DFT-r2SCAN gives Zn₃Hg₂S₃Se₂ (#160) a ΔE_f of -0.61 eV/atom.
RPA@r2SCAN gives Ti₃MoAl₂ intermetallic (#164) a ΔE_f of -0.38 eV/atom.
DFT-r2SCAN gives monoclinic NbAlO₄ (#12) (uniaxial strain ε = -1.5% along [010]) a ⟨ε_⊥⟩ of 0.417 %.
DFT-r2SCAN gives tetragonal TiSrO₃ (#140) (uniaxial strain ε = +2% along [100]) a calculated energy gap of 2.20 eV. Measurements on unstrained TiSrO3 (I4/mcm) find a band gap of 3.2 eV (single crystal, 4.2 K, spectroscopic ellipsometry).
DFT (LDA) gives Y2Se3 (C2/m) a ΔE_f of -1.93 eV/atom.
DFT-r2SCAN gives Al₄CN₂O (#121) (at 9 GPa) (remark: without LO-TO splitting) a highest optical phonon frequency at Γ of 884 cm^-1.
DFT-PBEsol gives Cu₂SnS₃ (copper tin sulfide) (#9) (uniaxial strain ε = +1% along [001]) (remark: without LO-TO splitting) a highest optical phonon frequency at Γ of 345 cm^-1.
AM05 gives Mn₂As (manganese arsenide) (#129) a total magnetic moment per atom of 1.62 Bohr magnetons per atom.
DFT-HSE06 predicts that AlB₂P₃ (#156) has a calculated energy gap of 0.82 eV.
DFT-r2SCAN predicts that CaScCu2Pb2 (P-3m1) (+1.5% biaxial strain in the (0001) plane, other dimensions held) has a lowest zone-centre optic mode frequency (negative when imaginary) of 55.25 cm^-1.
DFT-PBEsol predicts that InAl4N3As2 (R3m) has an average DOS within approximately ±0.2 eV of the Fermi level of 0.158 states/eV per atom.
rVV10 gives Zn₂Si (zinc silicide) (#71) (remark: doubtful: it relaxed to a cell whose proportions differ from the given one's by over 8%) an average DOS within approximately ±0.2 eV of the Fermi level of 0.313 states/eV per atom and an average electron speed at the Fermi level of 13.12 10⁵ m/s.
HISS gives Au₂In₃Sb (gold indium antimonide) (#115) an average DOS within approximately ±0.2 eV of the Fermi level of 0.291 states/eV per atom.
DFT-r2SCAN predicts that AuGeAs₂ (#12) (+1.5% (010) biaxial strain, out-of-plane dimension fixed) has an average DOS within approximately ±0.2 eV of the Fermi level of 0.337 states/eV per atom, an average electron speed at the Fermi level of 8.980 10⁵ m/s, a strain energy E_s of 4.957 meV/atom and a mean in-plane normal stress in the tension-positive convention of 2.534 GPa.
DFT-PBEsol gives SrLaAgAl intermetallic (#216) (at the lattice parameters of SrLaAgSn) an average DOS within approximately ±0.2 eV of the Fermi level of 0.774 states/eV per atom, an average electron speed at the Fermi level of 3.820 10⁵ m/s and a ħω_p (directional average) of 3.811 eV.
DFT-r2SCAN gives Ba₂KSbO₅ (#71) (remark: doubtful) a directional harmonic mean hole mass ⟨1/m_h*⟩⁻¹ of 1.866 mₑ.
DFT-r2SCAN gives In₂CO (#115) an average DOS within approximately ±0.2 eV of the Fermi level of 0.077 states/eV per atom.
DFT-r2SCAN predicts that YScPdAg (Amm2) has a mass density of 6.720 g cm⁻³, an average nearest-neighbor distance of 2.840 Å, a unit cell dimension a of 4.650 Å, a cell length b of 3.583 Å, a c-axis length of 10.33 Å and a mean distance between the silver site and the 9 closest atoms of 2.940 Å.
DFT-PBEsol gives ScRhCu₂ intermetallic (#123) (remark: without LO-TO splitting) a highest optical phonon frequency at Γ of 262 cm^-1.
DFT-HSE06 gives TaGa₂ intermetallic (#123) an average DOS within approximately ±0.4 eV of the Fermi level of 0.373 states/eV per atom.
DFT-PBEsol gives KH₃N₃C₃O₃Cl (#160) (remark: doubtful: it relaxed to a cell whose proportions differ from the given one's by over 8%; without LO-TO splitting) a highest optical phonon frequency at Γ of 3134 cm^-1.
DFT-PBEsol predicts that Sr₂Ca₂Pb₂P₂BiSb (#8) has a ΔE_f of -0.67 eV/atom.
r2SCAN+rVV10 predicts that Ba₂LuPdO₆ (barium lutetium palladium oxide) (#225) has an average DOS within approximately ±0.2 eV of the Fermi level of 0.945 states/eV per atom.
DFT-r2SCAN gives Cu₄ZrTe₄ (copper zirconium telluride) (#121) a directional harmonic mean hole mass ⟨1/m_h*⟩⁻¹ of 0.630 mₑ.